With MACE-MPA-0 (machine-learned potential), we obtain for Ru4Sr2Si3Ge (space group Amm2) (at p = 5 GPa) a volume of 18.1 Å³/atom.

Calculations on Ta2Li2SeS3 (space group P3m1) with r2SCAN+rVV10+SOC yield a volume of 16.0 Å³/atom.

With r²SCAN, we obtain for MgBaO2 (space group P4/nmm) (at p = 4 GPa) a volume of 14.5 Å³/atom.

With PET-MAD-S 1.6 (machine-learned potential), we obtain for Ti2MoAlN2 (space group Imm2) (at 8 GPa) a volume of 11.5 Å³/atom.

Calculations on Ba3SiSe5 (space group I4/mcm) with r²SCAN yield a volume of 30.5 Å³/atom.

With BEEF-vdW, we obtain for HfSn2Se6 (space group R-3) (+2.4% uniaxial strain along [11-20]) a volume of 29.8 Å³/atom.

Calculations on LiICl2 (space group P6_3/mmc) with SCAN+rVV10 yield a volume of 26.1 Å³/atom.

With HSE06, we obtain for Al3Zn (space group Cmmm) a volume of 16.1 Å³/atom.

Calculations on PdMo8 (space group I4/mmm) with SG4 yield a volume of 15.4 Å³/atom.

With MACE-MPA-0 (machine-learned potential), we obtain for BiLuYO2 (space group I4mm) a volume of 19.8 Å³/atom.

Calculations on hafnium silicate (space group I4_1/amd) (+1.5% uniaxial deformation along [001]) with SCAN+rVV10 yield a volume of 10.6 Å³/atom. As measured, unstrained HfSiO4 (I41/amd) has a volume of 10.73 Å³/atom (diffraction).

With SevenNet-0 (machine-learned potential), we obtain for MnPdLaGe2 (space group I-4m2) (biaxial ε∥ = +2%, (110) plane) a volume of 19.8 Å³/atom.